* full-Heusler Fe2SnTi, biaxially strained by -1% in the (001) plane: DFT (PBEsol) (remark: doubtful) density of states within about 0.2 eV of the Fermi level 0.139 states/eV per atom
* CoNi3PdPt3 [P-4m2]: SevenNet-l3i5 (machine-learned potential) energy of formation -0.09 eV per atom
* CoNi2RuSi8 [P2/m]: PET-OMat-S (machine-learned potential) bulk modulus 160 GPa
* Ag5Cl2PS4 [Amm2], biaxially strained by +1.6% in the (010) plane: DFT (PBEsol) calculated smallest direct gap 1.477 eV
* C15 NaPt2 [Fd-3m]: r2SCAN meta-GGA (remark: doubtful) density of states within about 0.2 eV of the Fermi level 0.366 states/eV per atom
* Fe13Pt3 [P4/mmm], fixed Fe13Co3 cell: AM05 net moment 2.05 μB per atom
* ordered Ga0.5Al0.5N [P3m1], biaxially strained by +0.5% in the (0001) plane: DFT (PBE) energy relative to the unstrained cell 0.711 meV/atom, mean in-plane stress, positive in tension 2.092 GPa
* MgCdSSe [R3m], +2.25% uniaxial strain along [11-20], other dimensions held: DFT (PBEsol) mean distance to the nearest neighbour 2.508 Å, shortest distance from S to its first shell of neighbours 2.453 Å, longest distance from S to its first shell of neighbours 2.566 Å
* AlSb [R-3m]: r2SCAN meta-GGA volume 22.6 Å³ per atom [observed: AlSb (F-43m): volume 28.86 Å³/atom (diffraction)]
* IIn2P [P-6m2], at 1 gigapascals: PBE+D2 (remark: doubtful) mean electron mass 1.40 electron masses
* Se4TaW [P-6m2], under biaxial strain of +1.5% in the (0001) plane, other dimensions fixed: r2SCAN meta-GGA density of states within about 0.2 eV of the Fermi level 0.413 states/eV per atom
* Cu2HfS4Zn [I-4]: DFT (PBEsol) lattice constant a 5.335 Å, lattice constant c 10.81 Å, density 5.386 g/cm³, mean distance to the nearest neighbour 2.302 Å, shortest distance from Cu to its first shell of neighbours 2.282 Å, longest distance from Cu to its first shell of neighbours 2.284 Å
* AgAlCo [P3m1], biaxially strained by +0.8% in the (0001) plane: EAM (force field) volume 15.1 Å³ per atom
* SSe3TiZr [P3m1], at 3 gigapascals: rev-vdW-DF2 lattice constant a 3.561 Å, lattice constant c 11.48 Å, density 5.373 g/cm³, mean distance to the nearest neighbour 2.566 Å, mean distance from the Zr site to its 6 nearest neighbours 2.653 Å
* ordered Rb0.5K0.5Cl [P4/mmm], uniaxial [100] strain of +0.5%: HSE06 hybrid DFT calculated band gap 6.19 eV
* Si7C [P-43m]: PW91 density of states within about 0.2 eV of the Fermi level 0.048 states/eV per atom
* SnGe3Se4 [Pm]: DFT (PBE) hole mass (harmonic mean over directions) 0.361 m_e
* CoCu [C2/m], uniaxial [100] strain of +0.8%: MEAM (force field) volume 11.7 Å³ per atom
* Hf2MoSi4Ti [Pm], biaxially strained by -1% in the (001) plane: SevenNet-l3i5 (machine-learned potential) energy relative to the unstrained cell 2.064 meV/atom, mean in-plane stress, positive in tension -2.114 GPa
* Mg3ZnO4 [Pmm2], +1.5% biaxial strain in the (010) plane: DFT (PBEsol) lowest optical phonon at the zone centre (negative if imaginary) 94.28 cm⁻¹, mean electronic relative permittivity 3.415, long-wavelength refractive index (mean over directions) 1.848
* AgAl2Cu [Pmm2]: PET-MAD-S 1.6 (machine-learned potential) volume 15.0 Å³ per atom
* Ga3AlPAs3 [Amm2], -1.6% uniaxial strain along [010]: GLLB-SC hole mass (harmonic mean over directions) 0.172 m_e
* NbRu2Si2Zr [Pm], uniaxial [100] strain of +2%: SCAN density of states within about 0.4 eV of the Fermi level 0.579 states/eV per atom, energy relative to the unstrained cell 3.748 meV/atom, uniaxial stress, positive in tension 3.845 GPa
* NbWCN [Pmma], -4.5% biaxial strain in the (001) plane: PET-OMAD-S (machine-learned potential) energy relative to the unstrained cell 81.80 meV/atom, mean in-plane stress, positive in tension -28.55 GPa